Computed values

Within r2SCAN+rVV10, NiTeSe$_{4}$ in P$\bar{1}$ is found to have a B$_{0}$ of 40 GPa. Within DFT (PBEsol), ZnCd2Se3 in P3m1 (-3% uniaxial strain along [0001]) is found to have a volume per atom of 25.8 Å³ per atom. InGa$_{2}$AlP$_{4}$ in Pm was studied in GFN1-xTB (tight binding), where its volume per atom equals 22.9 Å³ per atom. Within optPBE-vdW, W$_{3}$Ru in Immm (cell parameters taken from V$_{3}$Ru) is found to have an average DOS within approximately ±0.2 eV of the Fermi level of 0.735 states/eV per atom and an average band velocity magnitude at E$_{F}$ of 5.094 10⁵ m/s. Within HSE06 hybrid DFT, CaIr$_{2}$B$_{2}$ in Fddd is found to have a volume per atom of 14.5 Å³ per atom. In the lab, it shows a volume of 14.59 Å³/atom (diffraction). Within PET-OMat-S (machine-learned potential), ZnAlAsTe in R3m is found to have a volume per atom of 26.3 Å³ per atom. Within r2SCAN meta-GGA, KLiMgSe2 in I-4m2 is found to have a heat of formation of -1.49 eV atom⁻¹. ZnAl$_{4}$As$_{4}$S in R3m ((0001) in-plane biaxial strain of +0.8%) was studied in DFT (PBEsol) (remark: doubtful), where its ε$_{s}$ equals 11.5. Within SOGGA, Co$_{2}$Ni$_{2}$GeSi in P4mm is found to have a heat of formation of -0.36 eV atom⁻¹. SrAg$_{2}$Ga$_{2}$ in I4/mmm was studied in AM05, where its calculated band gap equals 0.00 eV. BaSrZr$_{2}$O$_{6}$ in I$\bar{4}$2m was studied in r2SCAN+D3(BJ)-ATM, where its volume per atom equals 14.3 Å³ per atom. Within PET-OMat-S (machine-learned potential), ZnGa2SSe3 in P1 is found to have a heat of formation of -0.66 eV atom⁻¹. Within PBE0+SOC, stannite-type Cu$_{2}$HgSiTe$_{4}$ (+1.6% uniaxial deformation along [100]) is found to have a calculated minimum direct energy gap of 1.200 eV, an energy difference ΔE with respect to the unstrained lattice of 0.974 meV per atom and a uniaxial stress σ (positive in tension) of 0.705 GPa. AuAl in P2$_{1}$3 was studied in HSE06 hybrid DFT, where its heat of formation equals -0.32 eV atom⁻¹. In experiments on AuAl (phase not stated), the formation enthalpy is -18.5 kcal/mol (298 K). KRbMg$_{2}$Sb$_{2}$ in P4mm was studied in r2SCAN+D3(BJ), where its largest normal-mode wavenumber at the simulation cell's Brillouin-zone center equals 277.7 1/cm. Sr$_{2}$OTe in P4/nmm was studied in r2SCAN meta-GGA, where its a equals 4.790 Å, its c lattice constant equals 9.544 Å and its average first-shell bond length around the Sr site equals 2.490 Å. Within WC, PtNiCuAl$_{3}$ in P4mm is found to have an average DOS within approximately ±0.2 eV of the Fermi level of 0.302 states/eV per atom. Within r2SCAN meta-GGA, Mo$_{3}$C$_{2}$ in R$\bar{3}$c is found to have a volume per atom of 11.7 Å³ per atom. Sc$_{2}$TiGaO in P4/mmm was studied in DFT (PBEsol), where its B$_{0}$ equals 127 GPa. HfZr3Ga4 in Cm was studied in HSE06 hybrid DFT, where its calculated band gap equals 0.00 eV. MgCdPbZnSe$_{4}$ in I$\bar{4}$ (+2% uniaxial deformation along [110]) was studied in PET-OMAD-S (machine-learned potential), where its volume per atom equals 28.2 Å³ per atom. Within DFT (PBEsol), VO$_{2}$F in Imma is found to have a calculated band gap of 0.33 eV. ScInO$_{3}$ in Pnma was studied in r2SCAN+D3(BJ), where its heat of formation equals -2.77 eV atom⁻¹. Zr$_{2}$Cu$_{2}$GeSiSb$_{2}$ in P$\bar{4}$m2 was studied in OFR2 (remark: doubtful: it includes the strain energy of another functional's geometry), where its heat of formation equals -0.44 eV atom⁻¹.